HSE06 predicts that tetragonal Na2AlH5 in P4/mmm (biaxial ε∥ = +3.6%, (110) plane) has a calculated smallest direct gap of 3.104 eV, a hole mass (harmonic mean over directions) of 0.932 m_e, a median energy of the optical transitions of 8.143 eV, an energy relative to the unstrained cell of 4.627 meV/atom and a mean in-plane stress, positive in tension of 1.717 GPa.
TASK predicts that orthorhombic Cd2Mg3S3Se2 in Imm2 has a calculated smallest direct gap of 3.547 eV.
PBEsol predicts that rhombohedral Ga3Al5PAs7 in R3m has a calculated smallest direct gap of 1.077 eV.
HSE06 gives orthorhombic Ga2AlN2P in Imm2 a calculated smallest direct gap of 1.271 eV and a median energy of the optical transitions of 7.011 eV.
PBEsol gives rhombohedral Zn7S5SeTe in R3m ([0001] axis strained by +1.5%, remaining dimensions unchanged) (remark: doubtful: the gap is so narrow that the bands may be crossed or inverted) a calculated smallest direct gap of 0.049 eV.
HSE06 predicts that monoclinic RbLiCuAs in P21/m (+3% biaxial strain parallel to (001), zero out-of-plane strain) has a calculated smallest direct gap of 1.719 eV, an energy relative to the unstrained cell of 8.867 meV/atom and a mean in-plane stress, positive in tension of 1.696 GPa.
TASK gives rhombohedral Sb2Se2Te in R-3m (under uniaxial strain of +2% in the [11-20] direction) a calculated smallest direct gap of 0.939 eV.
SCAN+rVV10 gives cubic GeTe in Fm-3m (remark: doubtful: the gap is so narrow that the bands may be crossed or inverted) a calculated smallest direct gap of 0.056 eV.
DSH gives monoclinic Mg2CdZnTe4 in Cm a calculated smallest direct gap of 2.773 eV.
r2SCANh gives rhombohedral PbBi2HfO6 in R3 (lattice fixed to that of CaBi2HfO6) a calculated smallest direct gap of 3.328 eV.
MS0 gives tetragonal Cs2ScBr5 in P4/mmm a calculated smallest direct gap of 3.442 eV.
HSE06+D3(BJ) predicts that monoclinic C14H8S2 in P21/c has a calculated smallest direct gap of 3.417 eV, a shear modulus (Hill average) of 4.67 GPa, a Young's modulus (Hill average) of 12.27 GPa and a Poisson's ratio (Hill average) of 0.314. In experiments on C14H8S2 (P21/c), the optical gap is 3.25 eV (powder, absorption edge in diffuse reflectance).
DD-r2SCANH+SOC predicts that monoclinic C6H6Se4 in P21 (0.5 GPa) has a calculated smallest direct gap of 2.241 eV.
GW (G0W0 from HSE06) predicts that B7P2AsSb4 in R3m has a calculated smallest direct gap of 1.600 eV.
HSE06 predicts that orthorhombic Cu2SnTe3 in Imm2 (biaxial ε∥ = +1.5%, (010) plane) (remark: doubtful) has a calculated smallest direct gap of 0.267 eV.
r2SCAN gives monoclinic AgCNS a calculated smallest direct gap of 2.972 eV.
SCAN predicts that trigonal Sr3PbHf2O9 in P-3m1 has a calculated smallest direct gap of 3.739 eV.
HSE06 gives cubic Rb2AgBiF6 in Fm-3m (lattice fixed to that of Rb2AgYF6) a calculated smallest direct gap of 4.895 eV and a median energy of the optical transitions of 12.20 eV.
HSE06 gives monoclinic YWN3 in C2/c (7.5 GPa) a calculated smallest direct gap of 3.550 eV.
HSE06 predicts that rhombohedral CsScSSe in R3m has a calculated smallest direct gap of 3.141 eV, a shear modulus (Hill average) of 27.99 GPa, a Young's modulus (Hill average) of 69.63 GPa, an elastic constant C11 of 83.36 GPa, an elastic constant C12 of 24.54 GPa and an elastic constant C13 of 23.93 GPa.
HSE06@PBE gives scotlandite (PbSO3) a calculated smallest direct gap of 4.363 eV.
vdW-DF-C09 predicts that SrTaH7 in P21/m (at 12 GPa) has a calculated smallest direct gap of 1.075 eV.
LDA predicts that monoclinic Li4CdN2 in C2/m (+2.4% biaxial strain parallel to (0001), zero out-of-plane strain) has a calculated smallest direct gap of 1.454 eV.
HSE12s gives tetragonal BaCa2NP in P4/mmm (3 GPa) a calculated smallest direct gap of 0.472 eV.
evGW0@r2SCAN predicts that tetragonal BaCaZr2O6 in P4/mmm has a calculated smallest direct gap of 5.300 eV.
r2SCAN0 gives hexagonal NaTaO2 in P63/mmc a calculated smallest direct gap of 3.514 eV.
AM05 predicts that tetragonal BaMoS4 in I41/a (biaxial ε∥ = +2.4%, (001) plane) has a calculated smallest direct gap of 1.179 eV.
r2SCANh predicts that MgAl2O4 spinel (biaxial ε∥ = -0.5%, (110) plane) has a calculated smallest direct gap of 7.145 eV.
HSE06 predicts that Rb2Na2Au2SbP in Pm has a calculated smallest direct gap of 1.363 eV and a median energy of the optical transitions of 3.414 eV.
B3PW91 predicts that monoclinic HfZrMo4O16 in C2 has a calculated smallest direct gap of 4.716 eV.
N12 predicts that orthorhombic tridymite (SiO2) in C2221 (+3.6% [001]/[100] shear strain) has a calculated smallest direct gap of 6.181 eV. In experiments on unstrained SiO2 (P42/mnm), the optical gap is 8.75 eV (single crystal, 290 K, optical absorption threshold).
mBEEF predicts that triclinic C3H6N10O3 in P1 (2 GPa) has a calculated smallest direct gap of 1.721 eV.